Formula & Space group & Case & Functional & Remark & Result & measured \\
\hline
GeSi5 & I-4m2 & neutral Ge interstitial, 30-atom cell & GGA-PBE & - & maximum displacement of a host atom from its unrelaxed position 0.146 angstrom & - \\
ordered Ga0.4Al0.6Sb & Imm2, No. 44 & - & rev-vdW-DF2 & - & theoretical bandgap energy 0.56 eV & - \\
ordered Ta0.5Nb0.5Co3 & P4/mmm, No. 123 & - & GGA-PBE & - & unit-cell parameter a 3.632 angstrom; cell parameter along the c axis 7.258 angstrom & - \\
CdZn2In2O6 & R3m, No. 160 & Au_{Zn} (site 1 of 2), sublattice concentration 1/8 & GGA-PBE & doubtful: the moment doesn't fit the electron count, so bands are partly filled on this k-mesh & theoretical gap between the highest occupied and lowest unoccupied levels 0.000 eV & - \\
GaSe & P-6m2 & neutral Li interstitial, under -0.75% of biaxial strain in the (0001) plane, 32-atom cell & PBE+D3(BJ) & - & theoretical maximum bandgap in the neighbourhood of the Fermi energy 0.950 eV; theoretical gap between the highest occupied and lowest unoccupied levels 0.000 eV & undoped GaSe (P-6m2): band gap 2.0 eV (300 K) \\
TiCrS2 & P-3m1 & - & GGA-PBE & - & near-Fermi-level density of states (DOS, window half-width ≈ 0.2 eV) 0.808 states/eV per atom; average Fermi velocity 2.991 10⁵ m/s; spin polarisation near the Fermi level -13.32 %; highest spin magnetic moment among all atomic sites 2.633 μ_B & - \\
B20 MnSi & P213 & - & LDA & doubtful: it includes the strain energy of another functional's geometry & heat of formation -0.55 eV atom⁻¹ & formation enthalpy -58.8 kJ/mol (298 K) \\
In2Al3As4Sb & R3m & (11-20) surface, 8.4 Å film & PET-MAD-S 1.6 (machine-learned potential) & - & E_surf 0.63 J m-2 & - \\
NbMoSSe3 & P3m1 & - & optB88-vdW & - & near-Fermi-level density of states (DOS, window half-width ≈ 0.4 eV) 0.419 states/eV per atom & - \\
ordered Hf0.5Ti0.5O2 & I-4m2, No. 119 & - & HSE & - & theoretical bandgap energy 3.72 eV & Hf0.5Ti0.5O2 (orthorhombic, Pbcn): optical gap 3.42 eV (film, as deposited, indirect allowed transition, XPS Hf:Ti 0.48:0.52, optical absorption) \\
cubic cobalt monogermanide & - & Pd_{Co}, sublattice concentration 1/16 & SevenNet-0 (machine-learned potential) & - & substitution energy 0.00 eV & - \\
chromium diiodide (CrI2) & Cmc21, No. 36 & - & r2SCAN+rVV10 & - & highest spin magnetic moment among all atomic sites 3.837 μ_B & ordered moment 2.95 μB (for Cr, 8 K, time-of-flight neutron powder diffraction) \\
ScAlN2 & P3m1 & neutral Cu interstitial, 36-atom cell & LDA & doubtful & M_tot per cell 0.106 μ_B; highest spin magnetic moment among all atomic sites 0.024 μ_B & - \\
hexagonal-diamond germanium & - & neutral Vac_{Ge}, (0001) biaxial strain ε = +1.2%, 36-atom cell, relative to the pure elements & LDA & - & defect formation energy 2.54 eV & Ge (Fd-3m): vacancy formation energy 2.01 eV \\
YPb2VO6 & Amm2 & - & PET-OMat-S (machine-learned potential) & - & average volume per atom 16.2 Å3/atom & - \\
HgCd3S3Se & P3m1, No. 156 & neutral S_{Hg}, simulation box of 32 atoms & r²SCAN & - & average nearest-neighbor outward relaxation at the defect site 0.133 angstrom; maximum displacement of a host atom from its unrelaxed position 1.660 angstrom & - \\